Compound & Space group & Case & Functional & Remark & Result & measured \\
\hline
B2 TiFe & - & at 2 GPa & PBE & - & volume 13 Å³ per atom & TiFe (Pm-3m) at ambient pressure: volume 13.18 Å³/atom (diffraction) \\
monoclinic HfSiO₄ & P2, no. 3 & -2.25% uniaxial strain along [010] & PBEsol & - & volume 18 Å³ per atom & unstrained HfSiO4 (I41/amd): volume 10.73 Å³/atom (diffraction) \\
HfO2 & - & sheet, +2.4% biaxial strain in its plane & PBE & - & mean distance to the nearest neighbour 2.128 Å; height between the outermost atoms 1.857 Å; shortest distance from O to its first shell of neighbours 2.128 Å; longest distance from O to its first shell of neighbours 2.128 Å & - \\
monoclinic YScSi₂O₇ & C2, no. 5 & +3% biaxial strain in the (010) plane & PBEsol & - & mean in-plane stress, positive in tension 7.668 GPa & - \\
LiGaSSe & - & atomically thin sheet, on the lattice of InGaSSe & LDA & doubtful & ionization potential 3.7 eV & - \\
monoclinic Ta₃VO₁₀ & Pm, no. 6 & +1.6% biaxial strain in the (001) plane & r2SCAN & - & lattice constant a 3.958 Å; lattice constant b 3.851 Å; lattice constant c 12.54 Å; density 6.546 g/cm³; mean distance to the nearest neighbour 1.842 Å; shortest distance from V to its first shell of neighbours 1.600 Å & - \\
orthorhombic Cd₂ZnO₃ & Imm2, no. 44 & - & PBE & - & energy of formation -1.1 eV per atom & - \\
kyanite (Al₂SiO₅) & - & +1.5% uniaxial strain along [001] & r2SCAN & - & mean electron mass 0.41 electron masses & - \\
hexagonal ordered Si₀.₅Sn₀.₅ & P6₃mc, no. 186 & - & PBE & - & density 4.371 g/cm³; mean distance to the nearest neighbour 2.622 Å; lattice constant a 4.275 Å; lattice constant c 7.047 Å; mean distance from the Sn site to its 4 nearest neighbours 2.626 Å & - \\
tetragonal Pb₂NbSnO₆ & P4/mmm, no. 123 & - & PBE & - & lowest optical phonon at the zone centre (negative if imaginary) -118.9 cm⁻¹ & - \\
monoclinic SrHfRu₄Si₄ & C2/m, no. 12 & +0.8% biaxial strain in the (010) plane & PBEsol & - & computed band gap 0.0 eV & - \\
inverse perovskite LiSrH₃ & - & - & GW (G₀W₀@PBE) & - & computed smallest direct gap 4.683 eV & - \\
Sc3AlN4 & R-3m & - & r2SCAN & - & volume 11 Å³ per atom & - \\
rhombohedral K₂ReCl₃Br₃ & R3m, no. 160 & - & PBE & - & lowest optical phonon at the zone centre (negative if imaginary) -35.63 cm⁻¹ & - \\
rhombohedral Sn₂CGe & R3m, no. 160 & - & SevenNet-0 (machine-learned potential) & doubtful: it relaxed to a cell whose proportions differ from the given one's by over 8%; without LO-TO splitting & top optical phonon 493 cm⁻¹ & - \\
rhombohedral InBP₂ & R3m, no. 160 & +2% biaxial strain in the (0001) plane, other dimensions held & LDA & - & density of states within about 0.2 eV of the Fermi level 0.053 states/eV per atom; energy relative to the unstrained cell 7.253 meV/atom; mean in-plane stress, positive in tension 3.342 GPa & - \\
In2AlN2As & Pm & on the lattice of In2AlN2P & PBE & - & density of states within about 0.4 eV of the Fermi level 0.093 states/eV per atom & - \\
cubic Pd₂AuAg & Fm3̄m, no. 225 & - & LDA & - & density 14.05 g/cm³; mean distance to the nearest neighbour 2.709 Å; lattice constant a 6.255 Å; mean distance from the Ag site to its 8 nearest neighbours 2.709 Å & - \\
orthorhombic AlW₆ & Fmmm, no. 69 & - & EAM (force field) & - & shear modulus (Hill average) 102.0 GPa; Young's modulus (Hill average) 265.5 GPa & - \\
cubic PbP & Fm3̄m, no. 225 & at 4 GPa & PET-OMat-S (machine-learned potential) & - & shear modulus (Hill average) 28.78 GPa; Young's modulus (Hill average) 76.86 GPa; elastic constant C11 141.2 GPa; elastic constant C12 45.98 GPa; elastic constant C44 20.30 GPa; Poisson's ratio (Hill average) 0.335 & - \\
tetragonal MnFeNi₆ & P4/mmm, no. 123 & - & PBE & - & net moment 1.2 μB per atom & - \\
Mo4S7Se & Cm & - & PET-MAD-S 1.6+D3(BJ) (machine-learned potential) & - & volume 18 Å³ per atom & - \\
trigonal Ge₂SbAsTe₅ & P3m1, no. 156 & -2.4% uniaxial strain along [1-100] & rev-vdW-DF2 & - & mean transverse strain 0.767 % & - \\
cubic Mn₃GaN & Pm3̄m, no. 221 & - & PBEsol & - & density of states within about 0.2 eV of the Fermi level 0.709 states/eV per atom; spin polarisation near the Fermi level -30.38 %; largest spin moment on one atom 0.973 μB & ordered moment 2.34 μB (cubic, for Mn, 4.2 K) \\
beta-MoSi₂ & P6₂22, no. 180 & - & revPBE & - & volume 14 Å³ per atom & MoSi2 (I4/mmm): volume 13.42 Å³/atom (diffraction) \\
hexagonal Er & P6₃/mmc, no. 194 & - & PBEsol & - & volume 30 Å³ per atom & volume 30.64 Å³/atom (diffraction) \\
SnPtS₄ & - & atomically thin sheet & HSE06 & - & ionization potential 6.8 eV & - \\
defect chalcopyrite HgGa2Se4 & I-4 & +1.5% uniaxial strain along [001] & PBEsol & - & lowest optical phonon at the zone centre (negative if imaginary) 49.57 cm⁻¹ & - \\
MgAl₂O₄ spinel & - & - & PBEsol & without LO-TO splitting & top optical phonon 746 cm⁻¹ & highest zone-centre phonon 768 cm⁻¹ (cubic spinel, single crystal, confocal Raman) \\
NaLaTi2O6 & Amm2 & +1.2% biaxial strain in the (010) plane & PBE & doubtful & hole mass (harmonic mean over directions) 1.212 m_e & - \\
19H-SiC & P3m1, no. 156 & - & GFN1-xTB (tight binding) & - & mean electron mass 0.62 electron masses & SiC (alpha, wurtzite, P63mc): electron mass 0.6 m_e (300 K) \\
trigonal ordered ZrS₀.₅SeTe₀.₅ & P3m1, no. 156 & - & PBE+D3(BJ) & - & density of states within about 0.4 eV of the Fermi level 0.468 states/eV per atom & - \\